Computed values

| Compound | System | observed | Method | Calculated band gap [eV] |
|---|---|---|---|---|
| rhombohedral GeTe | (11-20) slab, 6.3 Å slab | bulk GeTe (distorted rock salt, R3m): band gap = 0.6 eV | HSE06@PBE | 1.05 |